DFT results

* wurtzite gallium nitride [P63mc, no. 186]: DFT-PBEsol atomic volume 11.4 Å^3/atom [lab value: volume 11.52 Å³/atom (diffraction)]
* Cd4Te3S [P-43m]: SevenNet-l3i5 (machine-learned potential) atomic volume 33.7 Å^3/atom
* orthorhombic La3AlO6 [Cmc21, no. 36]: DFT-PBEsol atomic volume 15.2 Å^3/atom
* tetragonal LaCo2Ge2 [I4/mmm, no. 139]: PET-OMat-S (machine-learned potential) atomic volume 17.3 Å^3/atom
* wurtzite cadmium telluride: DFT-PBE atomic volume 35.9 Å^3/atom [lab value: CdTe (F-43m): volume 34.01 Å³/atom (diffraction)]
* Zn2GaIn3O8 [R-3m]: MACE-MPA-0+D3(BJ) (machine-learned potential) atomic volume 12.4 Å^3/atom
* Ni [Fm-3m]: DFT-PBEsol atomic volume 10.4 Å^3/atom [lab value: volume 10.94 Å³/atom (293 K, diffraction)]
* rhombohedral ordered SnS1.5Te0.5 [R-3m, no. 166]: MACE-MPA-0+D3(BJ) (machine-learned potential) atomic volume 25.0 Å^3/atom
* alpha-NaFeO2-type potassium bismuth sulfide: DFT-PBEsol atomic volume 26.6 Å^3/atom [lab value: volume 27.18 Å³/atom (293 K, diffraction)]
* monoclinic ZrGe2SiO8 [Pm, no. 6]: rigid-ion Morse (force field) atomic volume 9.9 Å^3/atom
* GeS [R3m]: MACE-MPA-0 (machine-learned potential) atomic volume 21.0 Å^3/atom [lab value: GeS (Pnma): volume 20.48 Å³/atom (diffraction)]
* orthorhombic HfTiGe2Si2 [F222, no. 22]: MACE-MPA-0 (machine-learned potential) atomic volume 15.9 Å^3/atom
* LiGdAg2 [P4/mmm]: DFT-PBEsol atomic volume 20.6 Å^3/atom
* rhombohedral ordered Cd0.8Zn0.2Te [R3m, no. 160]: DFT-r2SCAN atomic volume 33.9 Å^3/atom
* rutile-type zirconium dioxide: SevenNet-0 (machine-learned potential) atomic volume 13.4 Å^3/atom [lab value: ZrO2 (P21/c): volume 11.72 Å³/atom (diffraction)]
* α-quartz SiO2 [P3221]: Tersoff (force field) atomic volume 13.7 Å^3/atom [lab value: volume 12.58 Å³/atom (diffraction)]